Calculated properties

r²SCAN run on ordered PtRuGe0.5Si1.5 (space group Pm, no. 6) finished: mean atomic volume = 14.5 Å³ per atom
vdW-DF-C09 run on ordered InTe0.5Se0.25S0.25 (space group P3m1, no. 156) finished: mean atomic volume = 31.5 Å³ per atom
PET-OMAD-S (machine-learned potential) run on ordered Sn0.25Si0.75O2 (space group C2/m, no. 12), pressure: 3 GPa finished: mean atomic volume = 8.7 Å³ per atom
PBEsol run on CaCu5-type GdCu5, biaxial ε∥ = -1%, (0001) plane finished: mean atomic volume = 14.3 Å³ per atom; vs expt.: unstrained GdCu5 (P6/mmm): volume = 14.93 Å³/atom (diffraction)